First-principles data

With r²SCAN, we obtain for a Sn-for-Sb substitution in In$_{4}$N$_{2}$PSb [Amm2] (1-in-4 replacement) an a-axis length of 3.785 angstrom, a b lattice parameter of 7.947 angstrom, a lattice constant c of 11.64 angstrom, an average bond length at the dopant site (4 nearest neighbors) of 2.819 angstrom and a relative change in volume per atom of -0.910 %.
With r²SCAN, we obtain for a Pt-for-Ir substitution (10-fold site) in ZrIrSn intermetallic [P$\bar{6}$2c] (1-in-12 replacement) an a-axis length of 7.335 angstrom, a lattice constant c of 7.439 angstrom, an average bond length at the dopant site (10 nearest neighbors) of 2.920 angstrom and a relative change in volume per atom of 0.237 %.
Calculations on a Mg-for-Na substitution in NaLiZnO$_{2}$ (sodium lithium zinc oxide) [P3m1] (1-in-9 replacement) with r²SCAN yield an a-axis length of 3.286 angstrom, a lattice constant c of 5.712 angstrom, an average bond length at the dopant site (9 nearest neighbors) of 2.377 angstrom and a relative change in volume per atom of -0.139 %.
Calculations on a Ni-for-Co substitution (site 2 of 3) in Co$_{5}$Al$_{4}$Ge (cobalt aluminum germanide) [P4/mmm] (1-in-20 replacement) with GGA-PBEsol yield an a-axis length of 2.836 angstrom, a lattice constant c of 14.16 angstrom, an average bond length at the dopant site (8 nearest neighbors) of 2.462 angstrom and a relative change in volume per atom of 0.276 %.
Experimentally, Li5ReO6 (C2/m) has a = 5.065, b = 8.731, c = 5.028 Å (298 K, neutron powder diffraction, on the paper's own axes). With r²SCAN, we obtain for Li$_{5}$ReO$_{6}$ (lithium rhenium oxide) [C2/m] an a-axis length of 5.030 angstrom, a b lattice parameter of 8.676 angstrom and a lattice constant c of 4.997 angstrom.
With r²SCAN, we obtain for a Mg-for-Ti substitution in Ruddlesden–Popper Sr$_{3}$Ti$_{2}$O$_{7}$ (1-in-8 replacement) an a-axis length of 3.919 angstrom, a lattice constant c of 20.34 angstrom, an average bond length at the dopant site (6 nearest neighbors) of 2.027 angstrom and a relative change in volume per atom of 0.857 %.
With r²SCAN, we obtain for Ca$_{2}$Cu$_{3}$Ge (calcium copper germanide) [P6$_{3}$/mmc] an a-axis length of 5.341 angstrom and a lattice constant c of 8.450 angstrom.
Calculations on PtNi3 [Cmmm] with r²SCAN yield an a-axis length of 5.130 angstrom, a b lattice parameter of 10.31 angstrom and a lattice constant c of 3.596 angstrom.
Calculations on Ag2CdSnSe4 [Pm] with r²SCAN yield an a-axis length of 7.062 angstrom, a b lattice parameter of 4.228 angstrom and a lattice constant c of 7.574 angstrom.
Calculations on an Au-for-In substitution in rock-salt indium monotelluride (1-in-16 replacement) with r²SCAN yield an a-axis length of 6.195 angstrom, an average bond length at the dopant site (6 nearest neighbors) of 3.023 angstrom and a relative change in volume per atom of -1.553 %.
Calculations on a Pb-for-Ag substitution (next to 3 Te) in Rb$_{2}$Ag$_{2}$SeTe [P$\bar{6}$m2] (1-in-8 replacement) with r²SCAN yield an a-axis length of 4.744 angstrom, a lattice constant c of 10.34 angstrom, an average bond length at the dopant site (3 nearest neighbors) of 3.005 angstrom and a relative change in volume per atom of 4.466 %.
Calculations on P substituting for S in Ge6SSeTe4 [P3m1] (1 in 4) with r2SCAN+rVV10 yield an a-axis length of 4.035 angstrom, a lattice constant c of 21.49 angstrom, an average bond length at the dopant site (3 nearest neighbors) of 2.532 angstrom and a relative change in volume per atom of -0.642 %.
With r²SCAN, we obtain for a Ga-for-S substitution in silver sulphite [P2$_{1}$/c] (1-in-8 replacement) an a-axis length of 4.572 angstrom, a b lattice parameter of 7.884 angstrom, a lattice constant c of 10.56 angstrom, an average bond length at the dopant site (3 nearest neighbors) of 1.788 angstrom and a relative change in volume per atom of 0.364 %.
With GGA-PBEsol, we obtain for a Co-for-Pt substitution (site 3 of 5) in RuPt$_{12}$Pd$_{3}$ intermetallic [P4/mmm] (1-in-24 replacement) an a-axis length of 3.883 angstrom, a lattice constant c of 15.60 angstrom, an average bond length at the dopant site (12 nearest neighbors) of 2.731 angstrom and a relative change in volume per atom of -0.717 %.
With r²SCAN, we obtain for η2-AlCu an a-axis length of 11.98 angstrom, a b lattice parameter of 4.065 angstrom and a lattice constant c of 6.849 angstrom.
Calculations on an I-for-S substitution (next to 4 Hg) in Hg$_{3}$ZnS$_{2}$Se$_{2}$ [Pmm2] (1-in-8 replacement) with r²SCAN yield an a-axis length of 4.178 angstrom, a b lattice parameter of 8.515 angstrom, a lattice constant c of 6.018 angstrom, an average bond length at the dopant site (4 nearest neighbors) of 3.078 angstrom and a relative change in volume per atom of 3.344 %.
Calculations on a Ni-for-Pt substitution (3-fold site) in Pt$_{2}$Pd$_{4}$GeSi$_{2}$ [P1] (1-in-6 replacement) with GGA-PBEsol yield an a-axis length of 3.474 angstrom, a b lattice parameter of 6.478 angstrom, a lattice constant c of 6.516 angstrom, an average bond length at the dopant site (3 nearest neighbors) of 2.495 angstrom and a relative change in volume per atom of -1.095 %.
With r²SCAN, we obtain for a Cs-for-Ba substitution in BaHgSnS$_{4}$ (barium mercury tin sulfide) [Ama2] (1-in-4 replacement) an a-axis length of 11.12 angstrom, a b lattice parameter of 11.05 angstrom, a lattice constant c of 6.720 angstrom, an average bond length at the dopant site (8 nearest neighbors) of 3.505 angstrom and a relative change in volume per atom of 3.060 %.
With r²SCAN, we obtain for Ta$_{2}$WN$_{3}$ (tantalum tungsten nitride) [P$\bar{6}$m2] an a-axis length of 2.917 angstrom, a lattice constant c of 8.609 angstrom, a density of 15.39 g/cm^3, a nearest-neighbor distance averaged over all atoms of 2.207 angstrom and a smallest interatomic separation of 2.193 angstrom.
Calculations on a Pd-for-Cu substitution in delafossite copper gallium oxide [R$\bar{3}$m] (doped with 14.3% palladium) with r²SCAN yield an a-axis length of 2.962 angstrom, a lattice constant c of 17.33 angstrom, an average bond length at the dopant site (2 nearest neighbors) of 2.012 angstrom and a relative change in volume per atom of 0.753 %.
Calculations on an Ir-for-Co substitution in FeCoPd$_{6}$ intermetallic [P4/mmm] (1-in-4 replacement) with r²SCAN yield an a-axis length of 3.857 angstrom, a lattice constant c of 7.755 angstrom, an average bond length at the dopant site (12 nearest neighbors) of 2.745 angstrom and a relative change in volume per atom of 0.368 %.
Calculations on Cl substituting for O (site 1 of 6) in WMoO6 [Pm] (1 in 24) with r2SCAN+rVV10 yield an a-axis length of 4.015 angstrom, a b lattice parameter of 3.706 angstrom, a lattice constant c of 7.115 angstrom, an average bond length at the dopant site (2 nearest neighbors) of 2.396 angstrom and a relative change in volume per atom of 4.220 %.
Calculations on a P-for-As substitution in Ba$_{2}$Pt$_{6}$GeAs [R$\bar{3}$m] (1-in-4 replacement) with r²SCAN yield an a-axis length of 6.674 angstrom, a lattice constant c of 16.75 angstrom, an average bond length at the dopant site (6 nearest neighbors) of 2.373 angstrom and a relative change in volume per atom of -0.897 %.
With r²SCAN, we obtain for Hf substituting for Zr in Zr2V3Cr [R-3m] (1 in 8) an a-axis length of 5.336 angstrom, a lattice constant c of 11.72 angstrom, an average bond length at the dopant site (16 nearest neighbors) of 3.046 angstrom and a relative change in volume per atom of -0.275 %.